Calculated properties

At the DFT (r2SCAN) level, CsRbAg₂F₆ in P4/mmm (P4/mmm ordering, 33% unlike pairs) (remark: doubtful: the cells may differ in a second way, such as a distortion that only some of them made, so their differences needn't come from the stated change) shows a density of states within about 0.4 eV of the Fermi energy of 0.282 states/eV per atom and an energy relative to the ordered I422 structure of -0.521 meV/atom.
According to LDA+SOC, Al₃Ga₃N₄As₂ in P3m1 has a density of states within about 0.4 eV of the Fermi energy of 0.147 states/eV per atom.
According to DFT (PBEsol), Ti₃Al₃C₅ in P6₃/mmc has a density of states within about 0.4 eV of the Fermi energy of 0.135 states/eV per atom, a modulus of rigidity (Hill average) of 155.1 GPa, a Hill Young's modulus EH of 373.9 GPa, an elastic stiffness constant C11 of 432.4 GPa, an elastic stiffness constant C12 of 148.3 GPa and an elastic stiffness constant C13 of 100.2 GPa.
At the DFT (PBEsol) level, Hf₃W₅N₈ in Pmm2 (lattice fixed to that of Hf₃Nb₅N₈) shows a density of states within about 0.4 eV of the Fermi energy of 0.293 states/eV per atom.
At the revPBE level, spinel GeFe₂O₄ (at p = 3 GPa) shows a density of states within about 0.4 eV of the Fermi energy of 0.476 states/eV per atom, a spin polarization near EF of -99.13 % and a maximum spin magnetic moment on a single atom of 3.583 μ_B. In experiments on GeFe2O4 (Fd-3m) at ambient pressure, the ordered moment is 4.05 μB (for Fe, 1.8 K, neutron powder diffraction).
At the DFT (PBE) level, Sr₃HfVO₇ in I4mm shows a density of states within about 0.4 eV of the Fermi energy of 0.216 states/eV per atom, a spin polarization near EF of 93.43 % and a maximum spin magnetic moment on a single atom of 1.071 μ_B.
At the DFT (LDA) level, SnZr₂MoS₈ in P3m1 shows a density of states within about 0.4 eV of the Fermi energy of 0.253 states/eV per atom.
According to DFT (PBEsol), Sb₄P₃I₃ in Pm (at p = 2 GPa) has a density of states within about 0.4 eV of the Fermi energy of 0.258 states/eV per atom.